| Crystal | Space group | Case | lab value | Functional | Remark | Result |
|---|---|---|---|---|---|---|
| GeSi5 | P3m1 | [0001] axis strained uniaxially by -2% | - | PBE | - | a 3.911 Å; c-axis lattice parameter 18.68 Å; calculated density 2.859 g/cm3; average nearest-neighbour interatomic distance 2.354 Å; minimum first-shell distance around Si 2.335 Å; maximum distance from Si to its first-shell neighbors 2.394 Å |
| S2Se3TeZn6 | P2 | - | - | r²SCAN | - | calculated bandgap energy 1.00 eV |
| Ga4TeSe2S | R3m | +4.5% biaxial strain in the (0001) plane | - | PBE+D3(BJ) | - | total energy per atom referenced to zero strain 28.38 meV atom⁻¹; mean in-plane normal stress in the tension-positive convention 3.878 GPa |
| beta-gallium nitride | - | - | band gap = 3.3 eV (zincblende, 0 K) | HSE06 | - | calculated bandgap energy 2.60 eV |
| C5GeSi4 | P3m1 | same cell size and shape as SnSi4C5 | - | GFN1-xTB (tight binding) | - | calculated smallest valence-to-conduction band gap at the same k-point 3.172 eV |
| TiTa4NbC6 | P3m1 | +1.6% uniaxial strain along [0001] | - | PBEsol | - | a 3.117 Å; c-axis lattice parameter 15.54 Å; calculated density 11.89 g/cm3; average nearest-neighbour interatomic distance 2.211 Å; minimum first-shell distance around Ta 2.210 Å; maximum distance from Ta to its first-shell neighbors 2.228 Å |
| AlN4Sc2Y | I4/mmm | +3% [100] uniaxial strain, lateral dimensions fixed | - | PBEsol | doubtful: the gap is so narrow that the bands may be inverted | conduction-band effective mass 0.24 mₑ |
| Cd6S5Te | P3m1 | - | - | PBEsol | - | ΔH_f -0.55 eV/atom |
| AgAsCa | P6_3/mmc | same cell size and shape as SrAgAs | - | LDA | - | polycrystalline shear modulus in the Voigt-Reuss-Hill approximation 24.49 GPa; Hill-averaged Young's modulus 61.97 GPa; elastic stiffness coefficient c11 114.7 GPa; elastic stiffness coefficient c12 58.00 GPa; elastic stiffness coefficient c13 11.70 GPa; elastic stiffness coefficient c33 53.44 GPa |
| GaAl3O6 | R-3 | +1.5% uniaxial strain along [0001] | GaAl3O6 (alloy, R-3c): band gap = 7.88 eV (film, XPS energy-loss onset) | PBE0@PBE | - | calculated smallest valence-to-conduction band gap at the same k-point 7.138 eV |
| Al2CHf4N | P-3m1 | +1.5% biaxial (0001) strain at constant perpendicular cell length | - | PBEsol | - | calculated bandgap energy 0.00 eV |
| rock-salt NaCl | Fm-3m | +2% uniaxial strain along [001] | unstrained NaCl (Fm-3m): volume = 22.43 Å³/atom (298 K, diffraction) | PET-MAD-S 1.6 (machine-learned potential) | - | average volume per atom 22.3 Å³ per atom |
| hexagonal GePd2 | P-62m | - | - | PBEsol | - | density of states within about 0.2 eV of the Fermi energy 0.239 states/eV per atom |
| beta-cristobalite SiO2 | I-42d | - | SiO2 (amorphous): static permittivity = 3.9 (298 K) | PBE | - | ε_s 3.9 |
| Cd2HgSTe2 | Imm2 | [001] axis strained uniaxially by +1.6% | - | LDA | - | total energy per atom referenced to zero strain 0.604 meV atom⁻¹; axial stress under uniaxial loading (tensile positive) 0.409 GPa |
| thortveitite (Sc2Si2O7) | C2/m | -2% biaxial strain in the (001) plane | Sc2Si2O7 (C2/m): a = 6.503, b = 8.498, c = 4.682 Å (structure refinement, on the paper's own axes); unstrained Sc2Si2O7 (C2/m): density = 3.39 g/cm³ | PBEsol | - | a 6.357 Å; lattice parameter b 8.332 Å; c-axis lattice parameter 4.786 Å; calculated density 3.456 g/cm3; average nearest-neighbour interatomic distance 1.708 Å; minimum first-shell distance around Si 1.612 Å |
| Al2AsSb | R3m | - | - | PBE | - | average volume per atom 26.7 Å³ per atom |
| sphalerite zinc telluride | - | -3% (110) biaxial strain | - | bond-order (force field) | - | total energy per atom referenced to zero strain 13.91 meV atom⁻¹; mean in-plane normal stress in the tension-positive convention -2.625 GPa |
| As6Ga2In5Sb | R3m | - | - | r²SCAN | doubtful: it includes the strain energy of another functional's geometry | ΔH_f -0.34 eV/atom |
| H6Na3O7P | R3 | - | - | PBE | - | average volume per atom 9.4 Å³ per atom |
| CdZn4S3Se2 | R3m | - | - | optB88-vdW | - | conduction-band effective mass 0.12 mₑ |
| cesium hexabromoselenate | Fm-3m | - | - | PBE | - | average volume per atom 38.3 Å³ per atom |
| magnesium tin nitride | P3m1 | - | - | PBEsol | - | calculated density 5.071 g/cm3; average nearest-neighbour interatomic distance 2.043 Å; a 3.416 Å; c-axis lattice parameter 5.542 Å; average Sn-site bond length (first coordination sphere) 1.990 Å |
| Ga2AlP2As | P3m1 | - | - | PBE | - | ΔH_f -0.45 eV/atom |
| As2Ga5P2Sb | I-4m2 | +1.2% (001) biaxial strain | - | GFN1-xTB (tight binding) | - | average volume per atom 24.6 Å³ per atom |
| CdHf2 | I4/mmm | - | - | PBE | - | minimum optical phonon frequency ω_min at the Γ point (imaginary modes negative) 81.00 cm^-1 |
| HfSe4Zr | Cmmm | - | - | PBEsol | - | calculated density 6.337 g/cm3; average nearest-neighbour interatomic distance 2.613 Å; a 9.027 Å; lattice parameter b 9.035 Å; c-axis lattice parameter 3.763 Å; mean bond length between the Zr site and its 6 nearest neighbours 2.655 Å |
| AlInP2 | P-4m2 | [110] axis strained uniaxially by +1% | - | PET-OMAD-S+D3(BJ) (machine-learned potential) | - | average volume per atom 22.2 Å³ per atom |
| CdTe2Zn | P-4m2 | - | - | SCAN | - | calculated smallest valence-to-conduction band gap at the same k-point 1.162 eV |
| AsHg3P | P-6m2 | - | - | SCAN | - | density of states within about 0.2 eV of the Fermi energy 0.279 states/eV per atom |
| CoPd | P-6m2 | +1.5% [0001] uniaxial strain, lateral dimensions fixed | - | EAM (force field) | - | total energy per atom referenced to zero strain 2.184 meV atom⁻¹; axial stress under uniaxial loading (tensile positive) 3.504 GPa |
| Bi2SeTe2 | - | isolated sheet, biaxial in-plane strain ε = +3% | - | PBE+D3(BJ) | doubtful | ionization potential 6.05 eV |